| formula | symmetry | system | observed | theory | remark | result |
|---|---|---|---|---|---|---|
| Ga4Sb3PS4 | #8 | - | - | PET-OMat-S (machine-learned potential) | doubtful: it relaxed to a cell whose proportions differ from the given one's by over 8% | cell volume per atom 26.2 Å³/atom |
| Ba8LaYS10 | #75 | - | - | MACE-MPA-0 (machine-learned potential) | - | cell volume per atom 31.4 Å³/atom |
| TlGaSSe | #156 | - | - | LDA | - | formation enthalpy -0.37 eV atom⁻¹ |
| TiAu5As | P4/mmm | - | - | PBEsol | - | magnetic moment per atom 0.06 μB/atom |
| AlB4N5 | #82 | -3% uniaxial strain along [001] | - | HSE06+BSE | - | real part of the complex refractive index at 589 nm with excitonic effects 2.168 |
| Tl3TeO3F3 | R3 | - | - | LDA | - | hole effective mass (harmonic mean over directions) 1.880 m_0 |
| NbWSe4 | #8 | - | - | r2SCAN+rVV10 | - | density ρ 7.694 g cm⁻³; mean distance to the closest neighbouring atom 2.546 Å; lattice parameter along the a axis 13.01 Å; b lattice parameter 3.390 Å; lattice constant c 5.870 Å; interaxial angle β in the conventional cell 98.79 deg |
| FePdS2 | #187 | - | - | PBEsol | - | longitudinal wave speed cL in a polycrystal 4.999 km s⁻¹; polycrystalline shear wave velocity 2.409 km s⁻¹; elastic-constant Debye temperature TD 329.4 K |
| InSbTe3 | #36 | - | - | HSE06+D3 | - | theoretical band-gap energy 0.43 eV |
| 33R-SiC | #160 | at 12 GPa | SiC (33R, R3m) at ambient pressure: band gap = 3.0 eV | GFN1-xTB (tight binding) | - | theoretical band-gap energy 2.26 eV |
| Hf5Mn3 | P4/mmm | - | - | PET-OMat-S (machine-learned potential) | - | lowest Γ-point phonon frequency excluding acoustic modes (imaginary reported as negative) 28.21 cm^-1 |
| USn3 | P4/mmm | +4.5% biaxial strain in the (110) plane | unstrained USn3 (Pm-3m): band gap = 0 eV (a metal, no gap) | r²SCAN | - | theoretical band-gap energy 0.00 eV |